Simulation summary

According to r2SCAN+D3(BJ), Al5P4Sb (Imm2) has a computed smallest direct gap of 0.857 eV. At the PBEsol level, Ta3Ru4Cu (Pmmm) (+4.5% uniaxial strain along [001]) (remark: without LO-TO splitting) shows a highest zone-center phonon frequency of 232 cm⁻¹. At the PBEsol level, Sc2ZnTiO6 (R-3) shows a bulk modulus of 154 GPa. At the PBEsol level, ordered K0.6Li0.4I (Imm2) shows an elastic Debye temperature of 120.1 K. When YS (Fm-3m) is measured, the Poisson's ratio is 0.284 (single crystal, isotropic average of ultrasonic single-crystal elastic constants), the longitudinal speed of sound is 5.794 km/s (single crystal, isotropic average of ultrasonic single-crystal elastic constants), the transverse speed of sound is 3.181 km/s (single crystal, isotropic average of ultrasonic single-crystal elastic constants) and the Debye temperature is 358 K (single crystal, calorimetric, low-temperature specific heat). At the PET-OMAD-S (machine-learned potential) level, rock-salt YS (Fm-3m) shows a Poisson's ratio (Hill average) of 0.315, a longitudinal speed of sound in a polycrystal of 5.518 km/s, a transverse speed of sound in a polycrystal of 2.870 km/s and an elastic Debye temperature of 350.5 K. According to HSE06, Na3InI2Cl4 (P-1) has a volume of 30 Å³ per atom. At the GFN1-xTB (tight binding) level, Si3GeSn2 (P3m1) (-2.25% biaxial strain in the (0001) plane, other dimensions held) shows an energy relative to the unstrained cell of 13.29 meV/atom and a mean in-plane stress, positive in tension of -3.799 GPa. According to PBEsol, ordered In0.5Ga0.5Se (Pmn2_1) has a mean lattice thermal conductivity at 300 K of 3.253 W/(m K) and a mean lattice thermal conductivity at 300 K with a single isotope of each element of 3.282 W/(m K). According to PBEsol, BaLu2Se3 (P-3m1) has a formation energy of -1.8 eV per atom. At the rMGGAC level, AgInGa (Ima2) shows a density of states within about 0.2 eV of the Fermi level of 0.367 states/eV per atom. According to MACE-MPA-0 (machine-learned potential), Pt3Cu2Ge (Cmmm) has a bulk modulus of 184 GPa. According to DD-r2SCANH, HfSnO4 (C2/c) (+1.5% biaxial strain in the (100) plane) has a computed smallest direct gap of 5.706 eV. At the r2SCAN level, NbRhPb (F-43m) shows a density of 10.95 g/cm³, a mean distance to the nearest neighbour of 2.708 Å, a lattice constant a of 6.253 Å and a mean distance from the Pb site to its 4 nearest neighbours of 2.708 Å. According to rMS-RPBEl, In2Ga2PSb3 (P3m1) (remark: doubtful: the cell isn't fully relaxed) has a volume of 30 Å³ per atom. At the LDA level, ZrS3 (P2_1/m) (+2% uniaxial strain along [100], other dimensions held) shows a lowest optical phonon at the zone centre (negative if imaginary) of 78.06 cm⁻¹. According to LDA+U, Na3UO4 (I4/mmm) has a net magnetic moment of 0.1 μB per atom. At the SCAN level, Zr4B2SnGe (P-6m2) shows a volume of 18 Å³ per atom. According to PET-OMAD-S (machine-learned potential), BiGaS3 (P2_1/m) has a shear modulus (Hill average) of 10.05 GPa, a Young's modulus (Hill average) of 26.24 GPa, a Poisson's ratio (Hill average) of 0.306, a longitudinal speed of sound in a polycrystal of 2.697 km/s, a transverse speed of sound in a polycrystal of 1.426 km/s and an elastic Debye temperature of 161.9 K. At the PBEsol+SOC level, Rh2AuAl (P4/mmm) shows a density of states within about 0.2 eV of the Fermi level of 0.956 states/eV per atom. At the r2SCAN level, ordered TaMo1.5W0.5 (Cmmm) shows a volume of 16 Å³ per atom. According to PET-MAD-S 1.6 (machine-learned potential), Na2BrF (P4/mmm) (remark: doubtful: the cell and its end members may not have kept one structure) has an energy of mixing from NaF and NaBr in the Fm-3m structure of 228.5 meV/atom. At the PET-OMAD-S+D3(BJ) (machine-learned potential) level, CaMgPCl (R-3m) shows a bulk modulus of 40 GPa. According to PBEsol, Zn3Al2 (I4/mmm) has a volume of 15 Å³ per atom. At the vdW-DF3-opt2 level, Cd2Hg2Se3S (C2) shows an energy of mixing from CdHgSe2 and CdHgS2 in the I-42d structure of 2.331 meV/atom. At the PBEsol level, Ca2C3 (Pnnm) shows a hole mass (harmonic mean over directions) of 1.382 m_e, a shear modulus (Hill average) of 12.72 GPa, a Young's modulus (Hill average) of 35.85 GPa, a Poisson's ratio (Hill average) of 0.409 and a longitudinal speed of sound in a polycrystal of 5.960 km/s. According to HISS, ZnCdSn2P2As2 (C2) has a mean electron effective mass of 0.08 electron masses. According to HISS+SOC, YCuIn3 (Fmm2) has a density of states within about 0.4 eV of the Fermi level of 0.196 states/eV per atom. When NaLiZnS2 (alloy, P-3m1) is measured, the band gap is 3.41 eV (UV-Vis transmission). At the PBEsol level, NaLiZnS2 (P3m1) shows a computed band gap of 1.8 eV. According to r2SCAN, Y3GaSe2 (Immm) has a density of states within about 0.2 eV of the Fermi level of 0.205 states/eV per atom. According to r2SCAN, B2 NiMn (Pm-3m) (+1.6% uniaxial strain along [110]) (remark: without LO-TO splitting) has a highest zone-center phonon frequency of 265 cm⁻¹. According to r2SCAN, CoAuSn (I4/mmm) has a density of 12.18 g/cm³, a mean distance to the nearest neighbour of 2.655 Å, a lattice constant a of 4.052 Å, a lattice constant c of 12.44 Å and a mean distance from the Co site to its 12 nearest neighbours of 2.728 Å. According to HISS+SOC, ordered TaW0.5Mo0.5 (P4/mmm) has a density of states within about 0.2 eV of the Fermi level of 0.664 states/eV per atom and a mean Fermi velocity of 6.480 10⁵ m/s.